Calculated properties

monoclinic ordered RuGe0.5Si0.5 in P2_1, +1.2% (010) biaxial strain | r²SCAN | longest Ru–X distance (X = first-shell neighbor): 2.974 angstrom | out-of-plane strain ε_⊥ for the (010) orientation: -1.234 %
tetragonal Co2AgCu in P4mm | PBEsol+DMFT | largest lasting magnetic moment of any d shell in the paramagnetic regime: 1.219 Bohr magnetons | max. instantaneous d moment: 1.738 Bohr magnetons | effective mass enhancement: 3.632
tetragonal Zn4MnSe4Te in I-4, constrained to the Cd4MnSe4Te lattice | HSE06 | elastic stiffness coefficient c44: 24.22 GPa | maximum site-projected spin moment: 4.699 Bohr magnetons | ν_H: 0.167 | longitudinal sound velocity v_l (polycrystalline): 3.485 km s⁻¹ | isotropic aggregate V_S: 2.204 km s⁻¹ | Θ_D (elastic): 233.7 K
monoclinic Cs2NiIClBr2 in Pm | HSE06 | Θ_D (elastic): 112.9 K
CoGaGe in Pnma, -1.5% biaxial strain in the (001) plane | LDA | density of states N(E) averaged over approximately E_F ± 0.4 eV: 0.596 states/eV per atom
CO2 in P42/mnm, at 3 GPa | r2SCAN+D3(BJ) (remark: doubtful: two programs disagree under rVV10) | electron band mass: 0.85 m₀
trigonal VZr3Se5Te3 in P3m1, constrained to the VPt3Se5Te3 lattice | HSE06 | net magnetization: 0.14 Bohr magnetons per atom
monoclinic Ca2GeS4 in P2_1/m | HSE06 | ⟨d_NN⟩ (Ca site, 6-fold coordination): 2.915 angstrom
rhombohedral CdAl4Sb4S in R3m | GGA-PBEsol | cell volume per atom: 28.4 Å³ per atom
orthorhombic Ru5Al6 in Immm | GGA-PBEsol | Θ_D (elastic): 493.6 K
CoNi4Cu3 in P2/m, -1% biaxial strain in the (001) plane | HISS (remark: doubtful: the run may have ended in a false, metastable or unconverged electronic or spin state) | net magnetization: 0.71 Bohr magnetons per atom
BaIn2SnO6 in R-3 | r2SCAN+rVV10 | electron band mass: 0.34 m₀
monoclinic Mg2Hg2Zn3S7 in Cm | r²SCAN | electron band mass: 0.20 m₀
orthorhombic LaSc3O6 in Imm2 | GGA-PBEsol | harmonic average of the effective mass of holes over crystal directions: 1.058 m₀
monoclinic Mg2MnWO6 in P2_1/c, antiferromagnetic order between adjacent (001) planes | SCAN | theoretical E_g (direct): 0.880 eV
KBaGeO3F in P-6m2 | SevenNet-0 (machine-learned potential) | cell volume per atom: 22.3 Å³ per atom
Cr2AgN in Pmmn | GGA-PBEsol (remark: not the ground state) | density of states N(E) averaged over approximately E_F ± 0.2 eV: 0.979 states/eV per atom | spin polarization P close to the Fermi level: 15.63 %
Hf2Mn3Fe in R-3m, +0.75% biaxial strain in the (10-10) plane | GGA-PBEsol (remark: doubtful: the average over energy may be far from the value at the Fermi level itself, and can even change the other way) | density of states N(E) averaged over approximately E_F ± 0.2 eV: 0.938 states/eV per atom
tetragonal Mn2NiGa3 in P4/mmm | GGA-PBEsol | cell volume per atom: 12.4 Å³ per atom
monoclinic LuBiH2O2S2 in Pm | HSE06 | ΔH_f: -1.46 eV atom⁻¹
cubic TbRu4Au in F-43m | GGA-PBEsol | D_calc: 13.04 g/cm³ | ⟨d_NN⟩: 2.714 angstrom | lattice constant a: 7.288 angstrom | ⟨d_NN⟩ (Ru site, 6-fold coordination): 2.577 angstrom
orthorhombic Ag3AsS4 in Pmn2_1 | PET-MAD-S 1.6+D3(BJ) (machine-learned potential) | cell volume per atom: 21.7 Å³ per atom [lab value: volume 22.33 Å³/atom (diffraction)]
KFeO3 in Pm-3m | GGA-PBEsol (remark: doubtful) | elastic stiffness coefficient c12: 63.86 GPa
orthorhombic NbMoTe4 in Amm2, uniaxially strained by -0.8% along [100] | rev-vdW-DF2 | cell volume per atom: 25.9 Å³ per atom